crystal, space group, case, observed, method, remark, result
NiO, "Fm-3m, #225", element: Ni, -, PBEsol+U+V, -, average linear-response Hubbard U 7.51 eV; linear-response inter-site V averaged over the ligands 0.69 eV; d character of the VBM (PBEsol+U+V) 15 %
MgP2O4F4, C2, no spin, -, r2SCAN+U, -, formation enthalpy -2.82 eV atom⁻¹
Ruddlesden–Popper Sr3Ti2O7, "I4/mmm, #139", -, -, r2SCANh, -, "computed smallest direct band-gap energy E_g,dir 3.49 eV; D_calc 5.08 g/cm³; energy above the convex hull of competing phases -2 meV atom⁻¹"
Bi2O2Se, "I4/mmm, #139", -, -, HSE06, -, computed electronic band gap 1.15 eV
MnWBr5, C2/m, -, -, r2SCAN+U+rVV10, -, largest local moment 4.44 Bohr magnetons; magnetic polarization J 0.00 T; energy gain of the FM state over the most stable alternative spin configuration -191 meV per magnetic atom
Pb2AlTaO6, "Fm-3m, #225", -, -, r²SCAN, -, volume per atom 12.1 Å³ per atom
ordered Hg0.5Cd0.5Te, "Pmc21, #26", -, -, HSE06, -, "computed smallest direct band-gap energy E_g,dir 0.76 eV"
Fe2O3, "Pmn21, #31", -, "Fe2O3 (corundum, R-3c): smallest direct gap = 2.58 eV (photoelectrochemical spectral response)", r2SCAN+U, -, "computed smallest direct band-gap energy E_g,dir 2.12 eV"
WBr2F, "C2/m, #12", -, -, r2SCAN+rVV10, -, magnetic moment 0.00 Bohr magnetons per atom
Au2TiIn, Fm-3m, -, volume = 17.38 Å³/atom (diffraction), PBE, -, volume per atom 18.5 Å³ per atom
Mo2NH, "I41/amd, #141", -, -, r²SCAN, -, D_calc 9.14 g/cm³; energy above the convex hull of competing phases 83 meV atom⁻¹; cohesive energy 4.80 eV atom⁻¹; DOS(E_F) 0.47 per eV per atom
Rb2NaAg2O4, "Cmcm, #63", -, -, r²SCAN, -, first-step weight loss due to O2 release 2.3 %
BaCeN2, R-3m, -, -, PBE, -, volume per atom 18.9 Å³ per atom
Hg2AsF6, "Cmmm, #65", -, -, r²SCAN, -, magnetic moment 0.00 Bohr magnetons per atom
Na2MgBeF6, "Fm-3m, #225", -, -, r²SCAN, -, formation enthalpy -3.31 eV atom⁻¹
Mn3Fe2WO9, "P63cm, #185", -, -, r²SCAN, -, formation enthalpy -1.95 eV atom⁻¹
CHP, "I4mm, #107", -, -, r2SCAN+D4, -, formation enthalpy 0.83 eV atom⁻¹
RuB, P-6m2, -, -, r²SCAN, -, magnetic moment 0.00 Bohr magnetons per atom
KLaBiFeO6, "C2/c, #15", "double counting: following, kelvin: 600", -, PBEsol+DMFT at 600 K, -, "percentage of magnetic-ion-derived states at the poorer edge of the DMFT gap E_g, reported as 0 if E_g is zero or set by a wide band 1 %"
CsKLi2Cl4, "I-4, #82", -, -, r2SCAN+rVV10, -, magnetic moment 0.00 Bohr magnetons per atom
K3CuF5, "P-1, #2", -, -, r²SCAN, -, computed electronic band gap 0.99 eV
Sr2CuWO6, I4/m, -, -, r²SCAN, -, "computed smallest direct band-gap energy E_g,dir 1.24 eV"
Co2(AsO4)F, "I41/amd, #141", -, -, r2SCAN+rVV10, -, volume per atom 12.1 Å³ per atom
Pt4SbTe7, P3m1, -, -, optB86b-vdW, -, volume per atom 24.9 Å³ per atom
TlBiSe2, "P-3m1, #164", -, -, r2SCAN+rVV10, -, "computed smallest direct band-gap energy E_g,dir 0.70 eV"
ThGeO4, I41/amd, -, volume = 14.24 Å³/atom (diffraction), r²SCAN, -, volume per atom 14.4 Å³ per atom
Li2CoAlS4, P2/c, -, -, r²SCAN, -, volume per atom 15.1 Å³ per atom
ThCl2F2, Immm, -, -, r2SCAN+rVV10, -, D_calc 5.26 g/cm³; energy above the convex hull of competing phases 11 meV atom⁻¹; cohesive energy 5.66 eV atom⁻¹
BaIrGe2P, "I4mm, #107", -, -, r²SCAN, -, D_calc 8.19 g/cm³; energy above the convex hull of competing phases 51 meV atom⁻¹; cohesive energy 4.72 eV atom⁻¹; DOS(E_F) 0.29 per eV per atom
KPdF3, "I4/mcm, #140", -, -, HSE06, -, formation enthalpy -2.04 eV atom⁻¹
BaMnCuAs2, "Cccm, #66", -, -, r²SCAN, the magnetic order is undecided, largest local moment 3.72 Bohr magnetons; magnetic polarization J 0.00 T; magnitude of the spin polarization at the Fermi level 0.0 %; energy gain of the FM state over the most stable alternative spin configuration -1 meV per magnetic atom
MnPdC, R3m, -, -, r²SCAN, -, formation enthalpy 0.26 eV atom⁻¹